Calculated properties

- VPt6Au (P4/mmm): r²SCAN atomic volume 15.2 A^3/atom
- monoclinic AlFe5 (C2/m): r²SCAN atomic volume 12.0 A^3/atom
- orthorhombic ZrCuCsTeS2 (Cmcm): r²SCAN+rVV10 atomic volume 27.7 A^3/atom
- monoclinic TlCeO5P (C2/c): r²SCAN atomic volume 16.1 A^3/atom
- orthorhombic PaNa3S4 (Cmmm): r²SCAN atomic volume 22.9 A^3/atom
- CaCu5-type Fe5Y: r²SCAN atomic volume 15.0 A^3/atom; vs expt.: volume 13.90 Å³/atom (diffraction)
- orthorhombic AlGa2Y3 (Pnma): r²SCAN atomic volume 24.3 A^3/atom
- trigonal Bi2Ba3 (P-3m1): r²SCAN+rVV10 atomic volume 46.0 A^3/atom